SnSiO4 (010) (space group No. 65), film thickness 13.0 Å
functional: PBEsol+D3
electron affinity: 5.96 eV

ZrMo3Te8 (space group No. 6), Fe atom occupying a Mo lattice site (site 2 of 3), substitution level 1/6
functional: HSEsol
net spin magnetic moment per cell: 1.683 Bohr magnetons
largest atomic spin magnetic moment: 3.202 Bohr magnetons

orthorhombic PtSi (space group No. 62), Ag atom occupying a Pt lattice site, dopant: Ag, 12.5%
functional: DFT (PBEsol)
mean density of states in a window of roughly ±0.4 eV centred on EF: 0.279 states/eV per atom

BaAg2GeSe4 (space group No. 23)
functional: MACE-MPA-0 (machine-learned potential)
B0: 30 GPa

FeNi4 (100) (space group No. 12), film thickness 3.6 Å
functional: optB88-vdW
vacuum work function: 4.86 eV
measured: FeNi4 (Fm-3m): work function = 5 eV

Al2InGa3Sb6 (010) (space group No. 8), film thickness 6.6 Å
functional: HSE03
computed electronic band gap: 0.41 eV

orthorhombic CuSe2 (100), film thickness 10.1 Å
functional: PET-OMat-S (machine-learned potential)
surface energy per unit area: 0.39 J/m²

Na5LiC6 (space group Imm2), (010) surface, 18.2 Å film
functional: r²SCAN+D3(BJ)-ATM
valence band maximum below the vacuum level: 4.90 eV

Al5P2As3 (space group No. 44), neutral Al antisite on the As site (site 2 of 2), 30-atom cell, chemical potentials of the pure elements
functional: MACE-MPA-0 (machine-learned potential)
E_f: 2.62 eV

TiCo (space group Pm-3m), (110) surface, 8.3 Å film
functional: DFT (PBEsol)
mean NN distance: 2.448 Å
film thickness t from the outermost nuclear positions: 6.338 Å
closest atom–atom distance: 2.347 Å

Mg3Zn5O8 (space group No. 8), Ag atom occupying a Zn lattice site (site 4 of 4), substitution level 1/10
functional: DFT (PBE)
net spin magnetic moment per cell: 1 Bohr magnetons
largest atomic spin magnetic moment: 0.268 Bohr magnetons

MgV2O6 (space group No. 12)
functional: DFT (PBE)
closest atom–atom distance: 1.640 Å

alpha-LiGaO2
functional: r2SCAN meta-GGA
lattice parameter a: 2.913 Å
unit-cell parameter c: 14.39 Å
measured: a = 2.911, c = 14.466 Å (powder)

M'-YTaO4 (010), film thickness 16.3 Å
functional: HSE06@PBE
computed electronic band gap: 6.04 eV
measured: YTaO4 (P2/c): optical gap = 5.1 eV (at an unstated temperature, from absorption and luminescence, on a powder)

L12 AlFe3 (111) (space group No. 221), film thickness 4.2 Å
functional: r²SCAN+rVV10
mean density of states in a window of roughly ±0.2 eV centred on EF: 0.765 states/eV per atom
DOS spin polarization near EF: -55.48 %
largest atomic spin magnetic moment: 2.702 Bohr magnetons

Ga2AlN3 (space group No. 119), neutral Ga vacancy, 30-atom host supercell
functional: DFT (PBEsol)
net spin magnetic moment per cell: 3.001 Bohr magnetons
largest atomic spin magnetic moment: 0.433 Bohr magnetons

Pb3S2Se (100) (space group No. 44), film thickness 4.3 Å
functional: WC
electron affinity: 3.16 eV

In8TeSeS6 (space group Cm)
functional: WC
me*: 0.43 m_0

GeAs, 2D sheet
functional: DFT (PBEsol)
remark: doubtful: it includes the strain energy of another functional's geometry
formation energy from the elements: 0.02 eV/atom

Pb2SSe (110) (space group No. 123), film thickness 12.0 Å
functional: MS2
remark: doubtful: it includes the strain energy of another functional's geometry
surface energy per unit area: 0.22 J/m²

Sn2Pb2Se3S (space group I4/mmm)
functional: PET-OMAD-S (machine-learned potential)
atomic volume: 26.7 A^3/atom

GeBi4Te7 (space group No. 164), neutral Bi vacancy (site 1 of 2), 36-atom cell, chemical potentials of the pure elements
functional: r2SCAN meta-GGA
remark: doubtful: it includes the strain energy of another functional's geometry
E_f: 2.73 eV

Si7C (space group No. 8), neutral Si vacancy (site 3 of 7), 32-atom host supercell
functional: DFT (PBEsol)
remark: doubtful: the result may have an error that comes from the set-up or the analysis
average nearest-neighbor outward relaxation at the defect site: 0.539 Å

Ca2CuO2Cl2 (100) (space group No. 139), film thickness 5.7 Å
functional: r2SCAN meta-GGA
vacuum work function: 4.67 eV

GeSi2N4 (010) (space group No. 11), film thickness 5.9 Å
functional: PBE+D3(BJ)
electron affinity: 4.46 eV

W (space group Im-3m)
functional: r2SCAN meta-GGA
B0: 323 GPa
measured: bulk modulus = 300 GPa (single crystal, from elastic constants)

Cs2Au2Br3Cl3 (space group Fmm2), (110) surface, 12.0 Å film
functional: PET-OMAD-S (machine-learned potential)
surface energy per unit area: 0.08 J/m²

CdHgZnSe3 (space group P3m1), (11-20) surface, 6.4 Å film
functional: HSE06 hybrid DFT
computed electronic band gap: 2.07 eV

Al2In2P2AsSb (space group No. 6)
functional: r2SCAN meta-GGA
me*: 0.13 m_0

Zr3Ga2 (100) (space group No. 127), film thickness 3.6 Å
functional: DFT (PBEsol)
surface energy per unit area: 2.21 J/m²

MoSSe (space group C2/m)
functional: SevenNet-0+D3(BJ) (machine-learned potential)
atomic volume: 18.9 A^3/atom

B2NAs (space group No. 156)
functional: PET-OMat-S (machine-learned potential)
max. Γ phonon freq. (computed cell): 889.0 cm^-1